Computed values

According to vdW-DF-C09, BN2Sc (#38) has a D(E) averaged from about 0.4 eV below to about 0.4 eV above EF of 0.043 states/eV per atom. According to PBEsol, C2MoTa (#123) has a D(E) averaged from about 0.2 eV below to about 0.2 eV above EF of 0.467 states/eV per atom. According to rigid-ion Morse (force field), MgO2Zn (#156) has a total energy with respect to the Amm2 structure of 94.40 meV/atom. According to revPBE, Cd2MnO6Ti (#123) has a calculated band gap of 0.00 eV. When GaP (F-43m) at ambient pressure is measured, the volume is 20.24 Å³/atom (diffraction). At the GFN1-xTB (tight binding) level, GaP (gallium phosphide) (#166) (at 12 GPa) shows a volume per atom of 20.4 Å³/atom. At the PBEsol level, CrN2V2W (#99) shows an E_f of -0.81 eV atom⁻¹. At the PBE level, AsInNi6 (#123) shows a volume per atom of 12.3 Å³/atom. According to SevenNet-l3i5 (machine-learned potential), GaLuO3 (#194) has a volume per atom of 12.1 Å³/atom. At the PBE level, Cd2HgTe3 (#20) shows an E − E(I-4m2 ordering) of 0.463 meV/atom. According to rev-vdW-DF2, MnSnCl6 (R3) (+3% biaxial strain in the (0001) plane) has an electron band mass of 1.14 mₑ. According to LDA, NiPdPt2Si2 (#166) has a D_calc of 11.63 g/cc, an average nearest-neighbour interatomic distance of 2.391 Å, a lattice constant a of 3.374 Å, a unit cell dimension c of 26.56 Å and a mean distance d_avg of the 8 nearest atoms from the Pd site of 2.809 Å. According to PBE, CdSSeZn (#160) has a volume per atom of 25.0 Å³/atom. At the PET-OMAD-S (machine-learned potential) level, LiNaSc2Se4 (#123) shows a bulk modulus of 61 GPa. At the r2SCAN level, GeO6Si2 (#5) (remark: doubtful) shows a reciprocal of the direction-averaged inverse hole effective mass of 3.272 mₑ. At the PET-OMat-S (machine-learned potential) level, CoCuIrTa (#47) shows an E_f of -0.28 eV atom⁻¹. According to SevenNet-l3i5 (machine-learned potential), Ir2PdPtSi4 (#6) has a volume per atom of 15.0 Å³/atom. According to r2SCAN+rVV10, HfNbSe4 (#10) (at 3 GPa) has a D(E) averaged from about 0.2 eV below to about 0.2 eV above EF of 0.388 states/eV per atom. According to optB88-vdW, YHfCu2Si4 (P4mm) has an E_f of -0.38 eV atom⁻¹. According to HSE06, Ge2Sb2Se5 (P-3m1) has a calculated band gap of 0.40 eV. At the PBE level, Sn5Ge2Si5 (P3m1) shows an E_f of 0.18 eV atom⁻¹. According to PBE, CaO6SrTi2 (#123) (remark: doubtful) has a reciprocal of the direction-averaged inverse hole effective mass of 1.183 mₑ. According to r2SCAN, KLaO6Zr2 (#121) (-3.6% biaxial strain in the (001) plane, other dimensions held) has an average nearest-neighbour interatomic distance of 2.153 Å, a shortest K nearest-neighbour distance of 2.703 Å and a largest K–ligand distance in the first coordination shell of 3.478 Å. At the r2SCAN level, an ultrathin sheet of GeSb2SeTe3 (+2.4% biaxial strain in its plane) (remark: doubtful) shows a valence band maximum below the vacuum level of 5.31 eV. According to MACE-MPA-0 (machine-learned potential), Al3N7Sc4 (#166) (R-3m order with 14% unlike pairs) has a volume per atom of 10.2 Å³/atom.